First-principles data

[DFT-LDA] GeSiO4 (P21), at 8 GPa: mean electron mass = 0.49 m_e
[GGA-PBE] ScBAs2 (Cm), (001) biaxial strain, ε = +3%: lattice constant a = 15.88 Å, lattice constant b = 3.550 Å, lattice constant c = 8.127 Å, density = 4.671 g/cm³, mean distance to the nearest neighbour = 2.256 Å, shortest distance from Sc to its first shell of neighbours = 2.563 Å
[optB88-vdW] CdCoTe2 (R3m) (remark: not the ground state): energy of formation = -0.01 eV/atom
[PET-OMat-S+D3(BJ) (machine-learned potential)] AuBiCl4 (C2/m) (remark: without LO-TO splitting): top optical phonon = 241 cm-1
[GGA-PBE] BaTiTe3 (P63/mmc), (0001) biaxial strain, ε = +2%: density of states within about 0.2 eV of the Fermi level = 0.460 states/eV per atom, energy relative to the unstrained cell = 4.954 meV/atom, mean in-plane stress, positive in tension = 1.190 GPa
[GGA-PBE] cubic CaNbO3: density of states within about 0.2 eV of the Fermi level = 0.246 states/eV per atom, shear modulus (Hill average) = 67.46 GPa, Young's modulus (Hill average) = 179.9 GPa, elastic constant C11 = 359.8 GPa, elastic constant C12 = 89.41 GPa, elastic constant C44 = 40.67 GPa
[GW (G₀W₀@LDA)] rutile-type CaBr2: calculated band gap = 6.70 eV
[PBE+U] K3NdV2O8 (P21/m): lattice constant a = 7.684 Å, lattice constant b = 6.070 Å, lattice constant c = 10.05 Å, β of the conventional cell = 90.90 °; vs expt.: a = 7.552, b = 5.917, c = 9.913 Å (single crystal, 301 K, single-crystal X-ray diffraction, on the paper's own axes)
[PW91] Pb4SSe2Te (Pm) (remark: doubtful): hole mass (harmonic mean over directions) = 0.231 m_e
[GGA-PBEsol] Te-I (remark: without LO-TO splitting): top optical phonon = 126 cm-1; vs expt.: highest zone-centre phonon 141 cm⁻¹ (Raman at room temperature)
[MACE-MPA-0 (machine-learned potential)] Ba3In2O3S3 (Imm2): energy of formation = -1.74 eV/atom
[GGA-PBE] zinc-blende ZnSe (F-43m): volume = 23.6 Å³/atom; vs expt.: volume 22.55 Å³/atom (diffraction)
[LAK] NbNiSi (F-43m): lowest optical phonon at the zone centre (negative if imaginary) = 244.9 cm⁻¹
[GGA-PBEsol] Mg2CdZnSe4 (C2/m): mean distance from the Se site to its 6 nearest neighbours = 2.733 Å
[HSE06+D3(BJ)] B3PSb2 (P3m1): calculated smallest direct gap = 1.661 eV
[GGA-PBE] ZrO2 (Pca21): static permittivity = 28.7; vs expt.: ZrO2 (phase not stated): static permittivity 25 (gate dielectric)
[GGA-PBEsol] YInN2 (P4/mmm): elastic constant C44 = 107.7 GPa
[r²SCAN] CSiO4 (I41md), under uniaxial strain of -1.2% in the [110] direction: volume = 9.4 Å³/atom
[GGA-PBE] Al3P2As (P3m1), under uniaxial strain of -0.75% in the [1-100] direction: volume = 21.6 Å³/atom
[GGA-PBE] Co2Cu3 (R-3m): volume = 11.5 Å³/atom
[r²SCAN+D3(BJ)] In3Sb2As (P3m1), sheared by +2.25% between the [0001] and [11-20] axes (remark: doubtful: so small a gap may close between the k-points): calculated band gap = 0.02 eV
[WC] B2 AuZn (Pm-3m): density of states within about 0.2 eV of the Fermi level = 0.234 states/eV per atom, mean Fermi velocity = 15.24 10⁵ m/s, shear modulus (Hill average) = 24.94 GPa, Young's modulus (Hill average) = 70.67 GPa, elastic constant C11 = 150.8 GPa, elastic constant C12 = 137.4 GPa; vs expt.: C11 147.4 GPa (single crystal, experiment), C12 133.9 GPa (single crystal, experiment)
[DFT-LDA] columbite TiO2, (100) biaxial strain, ε = -2%: calculated smallest direct gap = 2.691 eV; vs expt.: unstrained TiO2 (anatase, I41/amd): smallest direct gap 3.5 eV
[GGA-PBE] NdNiP (P63/mmc): energy of formation = -1.16 eV/atom
[PET-MAD-S 1.6 (machine-learned potential)] MoReS2Te2 (Imm2), +1% biaxial strain in the (010) plane: energy relative to the unstrained cell = 1.504 meV/atom, mean in-plane stress, positive in tension = 1.074 GPa
[GGA-PBE] TaCoNiAl (P4mm): density of states within about 0.2 eV of the Fermi level = 0.674 states/eV per atom, mean Fermi velocity = 3.552 10⁵ m/s
[DFT-LDA] MoWSSe3 (P3m1): hole mass (harmonic mean over directions) = 0.916 m_e
[r²SCAN0] Hg6S5Se (P3m1): calculated smallest direct gap = 0.824 eV
[MACE-MPA-0 (machine-learned potential)] dhcp Al (P63/mmc): lowest optical phonon at the zone centre (negative if imaginary) = 80.40 cm⁻¹
[r²SCAN] Ru3Ir (Pmm2): volume = 13.7 Å³/atom
[r²SCAN] W2GeSiO8 (C2/m): density = 8.410 g/cm³, mean distance to the nearest neighbour = 1.837 Å, lattice constant a = 9.263 Å, lattice constant b = 5.478 Å, lattice constant c = 4.646 Å, β of the conventional cell = 92.40 °
[mBJ] Na2CdSe2 (Ibam): hole mass (harmonic mean over directions) = 0.838 m_e